2H-gallium(II) sulfide | PBE+D3(BJ) | mean atomic volume 21.8 Å³/atom [measured: volume 21.57 Å³/atom (diffraction)]
rhombohedral NiPd in R3̄m | SevenNet-0 (machine-learned potential) | mean atomic volume 13.4 Å³/atom
rhombohedral V₂Ti₃N₅ in R3̄m, uniaxially strained by +1% along [0001] | GFN1-xTB (tight binding) | mean atomic volume 8.4 Å³/atom
LiAu7O4 in C2/m | DFT (PBE) | mean atomic volume 17.4 Å³/atom
westerveldite (iron arsenide), (001) plane strained biaxially by -3% | DFT (PBEsol) | mean atomic volume 12.5 Å³/atom [measured: unstrained FeAs (Pnma): volume 13.82 Å³/atom (diffraction)]
w-boron nitride in P6₃mc | DFT (PBE) | mean atomic volume 6.0 Å³/atom [measured: BN (F-43m): volume 5.91 Å³/atom (diffraction)]
trigonal SbGaPAs in P3m1 | PET-OMat-S (machine-learned potential) | mean atomic volume 28.7 Å³/atom
delta-niobium nitride | DFT (PBEsol) | mean atomic volume 10.5 Å³/atom [measured: volume 10.50 Å³/atom (diffraction)]
orthorhombic Zn₂CdCaO₄ in Amm2, (010) plane strained biaxially by +3% | vdW-DF-C09 | mean atomic volume 14.8 Å³/atom
orthorhombic SnAlFe₂La₂ in Pnma | DFT (PBE) | mean atomic volume 21.6 Å³/atom
monoclinic SnHf₃O₈ in C2/m | SevenNet-l3i5 (machine-learned potential) | mean atomic volume 12.7 Å³/atom
tetragonal barium titanate in P4mm | CHGNet 0.3.0+D3(BJ) (machine-learned potential) | mean atomic volume 13.1 Å³/atom [measured: volume 12.86 Å³/atom (diffraction)]
rock salt tin monosulfide | r2SCAN meta-GGA | mean atomic volume 24.5 Å³/atom [measured: volume 24.39 Å³/atom (diffraction)]
tetragonal Ni₂CaO₄ in I4₁/a | MACE-MPA-0 (machine-learned potential) | mean atomic volume 11.2 Å³/atom
monoclinic ordered In₀.₅Ga₀.₅As₀.₅Sb₀.₅ in Cm, (010) plane strained biaxially by +3% | PET-OMat-S (machine-learned potential) | mean atomic volume 31.1 Å³/atom
tetragonal SnFeLiO₄ in I4̄m2 | rigid-ion Morse (force field) | mean atomic volume 10.6 Å³/atom
rhombohedral MnMgBa₃O₆ in R3̄c | PBE+U | mean atomic volume 15.3 Å³/atom
PdFeTe2Se2 in P2/m | DFT (PBEsol) | mean atomic volume 20.9 Å³/atom
NbSSe in P63mc, at 1 GPa | rev-vdW-DF2 | mean atomic volume 20.3 Å³/atom
orthorhombic SnLaLiP₂ in Pmmm | DFT (PBEsol) | mean atomic volume 20.4 Å³/atom
cubic TaInSrBaO₆ in F4̄3m | SevenNet-l3i5 (machine-learned potential) | mean atomic volume 14.5 Å³/atom
rhombohedral WHfLi₂O₆ in R3 | PET-OMat-S+D3(BJ) (machine-learned potential) | mean atomic volume 10.7 Å³/atom
Ni6GaBi in Pmm2 | DFT (PBE) | mean atomic volume 12.8 Å³/atom
tetragonal ordered Ga₀.₄Al₀.₆As in I4̄m2 | CHGNet 0.3.0 (machine-learned potential) | mean atomic volume 23.7 Å³/atom
cubic AgRb₂SbCl₆ in Fm3̄m, (111) plane strained biaxially by +1.2% | DFT (PBEsol) | mean atomic volume 29.2 Å³/atom
rhombohedral BiAgAuPd in R3̄m, at 20 GPa | r2SCAN meta-GGA | mean atomic volume 16.9 Å³/atom
trigonal ordered Si₁.₅Ge₀.₅C in P3m1, at 20 GPa | MACE-MPA-0 (machine-learned potential) | mean atomic volume 11.8 Å³/atom
Cd2SeTe in P3m1, +2.25% biaxial strain in the (0001) plane | DFT (PBE) | mean atomic volume 33.6 Å³/atom
diamond-cubic germanium in Fd3̄m, at 1.5 GPa | DFT-LDA | mean atomic volume 21.9 Å³/atom [measured: Ge (Fd-3m) at ambient pressure: volume 22.63 Å³/atom (298 K, diffraction)]
CdSiTe2 in P-6m2 | rev-vdW-DF2 | mean atomic volume 31.5 Å³/atom
tetragonal CdIn₂Se₄ (cadmium indium selenide) in I4̄2m, (001) plane strained biaxially by -1.2% | DFT (PBEsol) | mean atomic volume 27.7 Å³/atom
rhombohedral Cd₆SSe₅ in R3 | Stillinger-Weber (force field) | mean atomic volume 27.2 Å³/atom